Simulation summary

At the DFT-r2SCAN level, Sn2Ag (space group Fm-3m) (+1.6% biaxial strain in the (111) plane) shows a mean atomic volume of 25.4 Å³ per atom.
At the r2SCAN+D3(BJ)-ATM level, zircon-type VScO4 (space group I4_1/amd) shows a formation energy per atom of -3.16 eV atom⁻¹.
At the WC level, BiZr2 (space group I4/mmm) (on the lattice of Ti2Bi) shows a DOS within ~0.2 eV of E_F of 0.829 states/eV per atom.
At the PET-OMAD-S (machine-learned potential) level, Ti4BN3 (space group Pm-3m) shows a longitudinal sound speed in the polycrystalline material of 9.443 km/s, a shear sound speed (polycrystalline) of 5.639 km/s and a θ_D from the mean sound velocity of 872.5 K.
At the BLYP level, BaCuO2 (space group P4/mmm) (remark: without LO-TO splitting) shows a highest optical phonon frequency at Γ of 366 cm^-1.
At the DFT-PBEsol level, Bi2CoO6 (space group P-31m) (+1.6% uniaxial strain along [0001]) shows a calculated bandgap energy of 0.00 eV.
At the DFT (LDA) level, PbCl2 (space group Fm-3m) shows a formation energy per atom of -1.46 eV atom⁻¹. As measured, PbCl2 (Pnma) has a formation enthalpy of -359.5 kJ/mol (at 298 K).
According to DFT-PBEsol, ZrMgO3 (space group R3c) has a formation energy per atom of -3.22 eV atom⁻¹.
According to DFT-r2SCAN, TlCuSe2 (space group I-42d) has a crystallographic density D_x of 6.880 g/cc, an average nearest-neighbor distance of 2.487 Å, a cell length a of 5.892 Å, a c-axis lattice parameter of 11.85 Å and a Tl–neighbour distance averaged over the 4 closest atoms of 2.721 Å. Experimentally, it has a density of 7.11 g/cm³ (chalcopyrite, L.T.) and a = 5.844, c = 11.65 Å (chalcopyrite, L.T., 298 K).
According to r2SCAN+D3(BJ), Bi2In2Se5 (space group P-3m1) (-3% biaxial strain in the (0001) plane) (remark: without LO-TO splitting) has a highest optical phonon frequency at Γ of 186 cm^-1.
According to DFT-PBEsol, Ga2Al2B3As7 (space group I-4m2) has a formation energy per atom of -0.04 eV atom⁻¹.
At the PET-OMAD-S (machine-learned potential) level, InBP2 (space group Pmc2_1) shows a θ_D from the mean sound velocity of 447.5 K.